Calculated properties

compound  space group  method  remark  result  expt.
Cu2RhO2F  No. 63  r²SCAN  -  magnetic moment 0.0 μB/atom  -
ZnInTe  I4/mmm  r2SCAN+rVV10  -  average volume per atom 29 Å³ per atom  -
LaMn2SnBi5  No. 11  r2SCAN+rVV10  the magnetic order is undecided  largest atomic magnetic moment 3.88 μB; saturation magnetization 0.00 T; magnitude of the spin polarization at the Fermi level 0.00 %; energetic preference for ferromagnetism over the lowest-lying alternative ordering -108 meV per magnetic atom  -
FeAlVO5  C2/c  r2SCAN+U  -  bulk modulus B 176 GPa  -
ScIn3S6  No. 156  r2SCAN+rVV10  -  mass density 4.14 g/cm^3; formation energy with respect to competing phases 14 meV/atom; E_coh 4.18 eV/atom  -
monoclinic scandium oxyfluoride  -  r²SCAN  -  average volume per atom 11 Å³ per atom  volume = 11.46 Å³/atom (diffraction)
Nb2VO7  Pnna  r2SCAN+U+rVV10  -  calculated direct band gap 0.76 eV  -
Sc2Mn2CoGa  No. 12  r²SCAN  -  mass density 5.63 g/cm^3; formation energy with respect to competing phases 61 meV/atom; E_coh 4.02 eV/atom; electronic density of states at the Fermi level N(E_F) 0.60 per eV per atom  -